rhombohedral Cs2RbAg3P2 in R-3m, rhombohedral
functional: derived from AMSET without the carriers' screening of phonons (r2SCAN's bands fitted to HSE06's, with spin-orbit coupling), and from the phonons' Boltzmann equation (r2SCAN+rVV10)
peak figure of merit with holes at 600 K for the lattice scaled from 300 K: 0.6

triclinic K2GeSe3 in P-1, triclinic
functional: HSE06
theoretical band gap: 2.66 eV

scheelite-type AgTcO4 in I41/a
functional: r2SCAN
bulk modulus: 50 GPa

monoclinic Mg2CdSe3 in Cc, monoclinic
functional: HSE06
net magnetic moment: 0.00 μB per atom

monoclinic HfO2 in P21/c
functional: r2SCAN
volume: 11.5 Å³ per atom
experimental value: volume 11.53 Å³/atom (diffraction)

rhombohedral Sc8HfN6 in R-3, rhombohedral, (2-1-13)-oriented surface
functional: r2SCAN
surface energy: 1.67 J/m²

cubic Ta2Os6B in Fm-3m, cubic
functional: r2SCAN
net magnetic moment: 0.00 μB per atom

β-Gd2B4O9, (1 0 -1)-oriented surface
functional: r2SCAN
surface energy: 0.82 J/m²

tetragonal Ba2S in P4/nmm, tetragonal
functional: r2SCAN
formation energy: -1.56 eV per atom

rhombohedral Y6RuO12 in R-3, rhombohedral
functional: r2SCAN
shear modulus: 64 GPa
Young's modulus: 168 GPa

rhombohedral Ca4GeO6 in R-3c, rhombohedral, (10-10)-oriented surface
functional: r2SCAN
surface energy: 1.24 J/m²

hexagonal Ni2Ga in P63/mmc, hexagonal, (11-22)-oriented surface, non-spin-polarized
functional: r2SCAN
surface energy: 2.02 J/m²

Cu4HgIn in F-43m
functional: r2SCAN
net magnetic moment: 0.00 μB per atom

zinc blende InSb
functional: r2SCAN+rVV10
net magnetic moment: 0.00 μB per atom

Rb6KO in C2/c
functional: r2SCAN
bulk modulus: 4 GPa

tetragonal Cd3Mn2Te5 in I-4m2, tetragonal
functional: r2SCAN with the gap of HSE06, with independent particles
film's extinction coefficient k at 365 nm: 1.12
film's refractive index n at 365 nm: 3.48

hexagonal YInO3 in P63cm, hexagonal, temperature: 300, carriers: electrons, doping: 19
functional: r2SCAN
ratio of the best axis's peak power factor with electrons at 300 K by AMSET to the worst axis's at that doping: 1.1
peak figure of merit with electrons at 300 K for an assumed lattice: 0.10
electrons' deformation potential: 2.8 eV
electronic permittivity, as AMSET was given it: 4.1
static permittivity, as AMSET was given it: 12.7
polar phonon's effective energy: 64 meV

tetragonal MgZnSi2P4 in I-4, tetragonal
functional: r2SCAN+rVV10
density: 2.83 g/cm³
energy above competing phases: 17 meV/atom
cohesive energy: 3.85 eV/atom

tetragonal ZnTa2O6 in P42/mnm, tetragonal
functional: r2SCAN
lattice thermal conductivity along a at 300 K by the Boltzmann equation in r2SCAN: 4.72 W/(m K)
lattice thermal conductivity along b at 300 K by the Boltzmann equation in r2SCAN: 4.72 W/(m K)
lattice thermal conductivity along c at 300 K by the Boltzmann equation in r2SCAN: 4.15 W/(m K)
free path beyond which half of the heat is carried at 300 K by the Boltzmann equation in r2SCAN: 12.2 nm
mean lattice thermal conductivity with one isotope of each element at 300 K by the Boltzmann equation in r2SCAN: 4.55 W/(m K)
share of the heat-carrying phonons' scattering that is by four-phonon collisions at 300 K by the Boltzmann equation in r2SCAN: 12.5 %

trigonal Pt5Ag7 in P-3m1, trigonal
functional: r2SCAN+D4
bulk modulus: 175 GPa

monoclinic BiSc6Te5 in C2/m, monoclinic, (1 0 -1)-oriented surface
functional: r2SCAN+rVV10
surface energy: 0.58 J/m²

tetragonal Al4GeSb2Te in I-42m, tetragonal, temperature: 300
functional: Boltzmann equation in the hybrid HSE06+D3
mean lattice thermal conductivity at 300 K by the Boltzmann equation in HSE06: 30.49 W/(m K)
lattice thermal conductivity in its worst direction at 300 K by the Boltzmann equation in HSE06: 28.84 W/(m K)
ratio of the best direction's lattice thermal conductivity to the worst's at 300 K by the Boltzmann equation in HSE06: 1.09
mean width of the phonons, as a share of their frequency, at 300 K by the Boltzmann equation in HSE06: 0.47 %
share of the lattice thermal conductivity that is tunnelling between modes at 300 K by the Boltzmann equation in HSE06: 0.33 %

zircon-type ZrSiO4
functional: r2SCAN
energy given off in reacting with ice: 0.00 eV per molecule
mass that the first step takes up from ice: 0.00 %

forsterite (Mg2SiO4)
functional: HSE06
electronic permittivity: 2.68
lowest optical vibration at Γ: 99 cm⁻¹
highest vibration at Γ, with the longitudinal shift: 1082 cm⁻¹